Computed values

Formula	Symmetry	System	Theory	Result	experiment
Ag2HgSiTe4	I-4	(102) surface	r2SCAN+rVV10	specific surface energy 0.40 J/m^2	-
LiGaS2	Pna21	-	an optimally tuned hybrid with spin-orbit coupling	computed E_gap 5.12 eV	band gap = 4.15 eV (orthorhombic Pna21, single crystal, optical absorption)